compound, symmetry, system, measured, method, remark, result
hcp Tb(0001) slab, -, 5.6 Å thick, -, DFT-PBE, "doubtful: the cells may be in different spin or electronic states, so their differences needn't come from the stated change", density of states within about 0.2 eV of the Fermi level 1.530 states/eV per atom; spin polarisation near the Fermi level 17.41 %; largest spin moment on one atom 6.819 μB
BaSi, -, "film with its surfaces parallel to the (100) planes, thickness ≈ 8 Å, Y substituted for the outermost Ba", -, DFT-PBE, -, density of states within about 0.2 eV of the Fermi level 1.079 states/eV per atom
RuRh(100) slab, C2, 12.6 Å thick, -, DFT (LDA), -, density of states within about 0.2 eV of the Fermi level 1.147 states/eV per atom
Si₂CGe(100) slab, P-4m2, 12.2 Å thick, -, DFT-PBEsol, -, density of states within about 0.2 eV of the Fermi level 0.132 states/eV per atom
NbBiCl, P3m1, -, -, SCAN, -, density of states within about 0.2 eV of the Fermi level 0.514 states/eV per atom; mean Fermi velocity 4.683 10⁵ m/s
monoclinic CoGe(100) slab, -, 5.7 Å thick, -, DFT (LDA), -, density of states within about 0.2 eV of the Fermi level 0.841 states/eV per atom
B19 TiPt(100) slab, Pmma, 9.3 Å thick, -, WC, -, density of states within about 0.2 eV of the Fermi level 1.230 states/eV per atom
LiNiO₂(001) slab, I4₁/amd, 6.2 Å thick, -, DFT-PBE, -, density of states within about 0.2 eV of the Fermi level 0.529 states/eV per atom
BaZrFe₄P₄(010) slab, C2/m, 5.7 Å thick, -, DFT-PBEsol, doubtful, density of states within about 0.2 eV of the Fermi level 0.919 states/eV per atom
ZrTiSi2, Pmc21, "(010) surface, 15.4 Å film", -, DFT-PBEsol, -, density of states within about 0.2 eV of the Fermi level 0.624 states/eV per atom
Pd₅Cu₂(100) slab, C2/m, 5.5 Å thick, -, DFT-PBEsol, -, density of states within about 0.2 eV of the Fermi level 1.439 states/eV per atom
Ru₂Ir(100) slab, Immm, 5.4 Å thick, -, DFT-PBE, -, density of states within about 0.2 eV of the Fermi level 1.305 states/eV per atom
TaNbC(11-20) slab, P3m1, 7.8 Å thick, -, DFT-PBE, -, density of states within about 0.2 eV of the Fermi level 0.611 states/eV per atom
CSi₇, Cm, -, -, DFT-PBEsol, -, density of states within about 0.2 eV of the Fermi level 0.070 states/eV per atom
CrSb2, Pnnm, -, "ordered moment = 1.9 μB (orthorhombic marcasite, for Cr, neutron diffraction)", DFT-r2SCAN, not the ground state, density of states within about 0.2 eV of the Fermi level 0.248 states/eV per atom; spin polarisation near the Fermi level -23.17 %; largest spin moment on one atom 3.154 μB
TaNbC2, P-6m2, "(11-20) surface, 4.6 Å film", -, DFT-PBEsol, -, density of states within about 0.2 eV of the Fermi level 0.596 states/eV per atom
D022 TiAl₃(100) slab, I4/mmm, 7.6 Å thick, -, DFT-PBE, -, density of states within about 0.2 eV of the Fermi level 0.719 states/eV per atom
Hf₂Ta₃C₅(010) slab, Immm, 6.8 Å thick, -, DFT-PBEsol, -, density of states within about 0.2 eV of the Fermi level 0.207 states/eV per atom
TiFe, -, "film with its surfaces parallel to the (110) planes, ~8 Å thick", -, rev-vdW-DF2, -, density of states within about 0.2 eV of the Fermi level 0.907 states/eV per atom
MoCo₂B₄, Immm, -, -, DFT (LDA), -, density of states within about 0.2 eV of the Fermi level 0.257 states/eV per atom
TiMoCu₂(100) slab, Pmn2₁, 8.8 Å thick, -, DFT-PBE, -, density of states within about 0.2 eV of the Fermi level 0.906 states/eV per atom
TaNbCN, Imm2, -, -, DFT-PBEsol, -, density of states within about 0.2 eV of the Fermi level 0.524 states/eV per atom
Ba₃Al₂Si₂, Immm, -, -, PBE+D3(BJ), -, density of states within about 0.2 eV of the Fermi level 0.516 states/eV per atom
WP, I41md, "(110) surface, 6.8 Å film", -, DFT-PBEsol, -, density of states within about 0.2 eV of the Fermi level 0.744 states/eV per atom